Calculations on Mg4Sc5Hf3N12 (C2/m) with r2SCAN meta-GGA yield an atomic volume of 11.2 A^3/atom.
With r2SCAN meta-GGA, we obtain for InAlP2 (I-42d) an atomic volume of 22.9 A^3/atom.
With r²SCAN+rVV10, we obtain for příbramite (CuSbSe2) (Pnma) an atomic volume of 23.6 A^3/atom.
Calculations on Ti2Ge3As (Amm2) with r2SCAN meta-GGA yield an atomic volume of 16.4 A^3/atom.
With r2SCAN meta-GGA, we obtain for CsSbSe2 (P2_1/c) an atomic volume of 38.2 A^3/atom.
Calculations on V2W3O14 (R-3m) with r²SCAN+D4 yield an atomic volume of 13.9 A^3/atom.
With r2SCAN meta-GGA, we obtain for Cu3ZnGa2Si5AsP12 (P1) an atomic volume of 18.4 A^3/atom.
Calculations on AlGeSe4 (I-42m) with r²SCAN+rVV10 yield an atomic volume of 26.1 A^3/atom.
Calculations on TiGe6NbMoF24 (P1) with r²SCAN+U+rVV10 yield an atomic volume of 14.4 A^3/atom.
With r²SCAN+rVV10, we obtain for CsInF3 (Fm-3m) an atomic volume of 20.2 A^3/atom.
Calculations on LiAuO2 (C2/m) with r2SCAN meta-GGA yield an atomic volume of 11.3 A^3/atom.
Calculations on SrCa2GeI2 (F222) with r²SCAN+rVV10 yield an atomic volume of 34.3 A^3/atom.
With r2SCAN meta-GGA, we obtain for BiV3O9 (P21) an atomic volume of 15.9 A^3/atom.
Calculations on AgZn2AlTe4 (I-42m) with r²SCAN+rVV10 yield an atomic volume of 29.2 A^3/atom.
With r2SCAN meta-GGA, we obtain for KHf2BTe2 (P-3m1) an atomic volume of 23.6 A^3/atom.
With r2SCAN meta-GGA, we obtain for CuAlTe2 (Pmc2_1) an atomic volume of 27.4 A^3/atom.
With r2SCAN meta-GGA, we obtain for CrSnF7 (P21/c) an atomic volume of 12.6 A^3/atom.
Experimentally, Nd2Si2O7 (P212121) has a volume of 13.84 Å³/atom (diffraction). With HSE06 hybrid DFT, we obtain for Nd2Si2O7 (P-1) an atomic volume of 12.7 A^3/atom.
Calculations on PdGaF7 (C2/c) with r²SCAN+rVV10 yield an atomic volume of 12.3 A^3/atom.
Calculations on KHf4Ta2N9 (P-1) with r2SCAN meta-GGA yield an atomic volume of 15.6 A^3/atom.
Calculations on NiRu3 (P6_3/mmc) with r2SCAN meta-GGA yield an atomic volume of 12.8 A^3/atom.
In the lab, Nd2NiO4 (P42/ncm) shows a volume of 12.93 Å³/atom (diffraction). With r²SCAN+U, we obtain for LTT Nd2NiO4 an atomic volume of 13.2 A^3/atom.
Calculations on Pt10As3Te17 (P-1) with r2SCAN meta-GGA yield an atomic volume of 24.9 A^3/atom.
With r²SCAN+rVV10, we obtain for Hf2Ge8TaMoF32 (P-1) an atomic volume of 14.5 A^3/atom.
With r2SCAN meta-GGA, we obtain for Y4GeTe3 (Cmmm) an atomic volume of 28.6 A^3/atom.
With r2SCAN meta-GGA, we obtain for La4AlN3 (P4/nmm) an atomic volume of 21.2 A^3/atom.
With r2SCAN meta-GGA, we obtain for Bi2Zr9N6 (P-62m) an atomic volume of 16.3 A^3/atom.
Calculations on NiCuIn3 (P3m1) with r²SCAN+rVV10 yield an atomic volume of 18.0 A^3/atom.
Calculations on HfNbBC (Cmcm) with r2SCAN meta-GGA yield an atomic volume of 12.1 A^3/atom.
With r²SCAN+rVV10, we obtain for Pt2TiS6 (P-3m1) an atomic volume of 19.2 A^3/atom.
With r²SCAN+rVV10, we obtain for PdAlGeIrTe2 (P2_1/c) an atomic volume of 20.4 A^3/atom.
With r²SCAN+rVV10, we obtain for Pt3Sn4Se4 (P1) an atomic volume of 22.4 A^3/atom.